tetragonal SrPdSb [I41md], neutral Sr-site vacancy, 30-atom cell / DFT-r2SCAN / density of states within about 0.4 eV of the Fermi energy: 0.493 states/eV per atom
monoclinic Mo4Se5Te3 [Cm] / PET-MAD-S 1.6+D3(BJ) (machine-learned potential) / formation enthalpy: -0.57 eV/atom
orthorhombic ScSeCl [Pmmn], atomically thin sheet, 3 layers / DFT-r2SCAN / theoretical electronic band gap: 1.77 eV
La6In2Al [P31m] / AM05 / density of states within about 0.4 eV of the Fermi energy: 1.294 states/eV per atom
BaAuAl2Ge [I4mm] / DFT-PBEsol / C33: 108.5 GPa / C44: 53.02 GPa / VRH Poisson's ratio: 0.261 / aggregate compressional wave velocity V_P: 4.219 km/s / polycrystalline transverse sound velocity: 2.400 km/s / elastic Debye temperature θ_D: 284.3 K
hexagonal Ru3Ir(0001) surface [P63/mmc], 8.6 Å film / DFT-HSE06 / density of states within about 0.2 eV of the Fermi energy: 0.743 states/eV per atom
hexagonal Y3Ni2CuAl3(10-10) surface [P-62m], 6.0 Å film / DFT-PBEsol / E_vac − E_F: 2.98 eV
Sc3AgAl3Ge2 [P-62m], (10-10) surface, 11.7 Å film / vdW-DF3-opt2 (remark: doubtful: it includes the strain energy of another functional's geometry) / surface energy σ: 1.31 J/m²
rhombohedral Hf3TiSe8 [R-3m], neutral interstitial O atom, 24-atom cell / r²SCAN+D3(BJ) / maximum change in position of a host atom: 2.429 Å
tetragonal SrMgAlSn2 [I-4m2], Sb at the Sn position, 1 in 10 / DFT-r2SCAN / unit-cell parameter a: 4.514 Å / cell parameter along the c axis: 13.38 Å / mean dopant–neighbour distance over the 5 closest atoms: 2.966 Å / volume change per atom: 0.635 %
Ca2ZnCdAsP [Pm] / MACE-MPA-0 (machine-learned potential) / bulk modulus: 47 GPa
orthorhombic erbium orthochromite / MACE-MPA-0 (machine-learned potential) / volume per atom: 11.2 Å³/atom [experiment: volume 10.83 Å³/atom (diffraction)]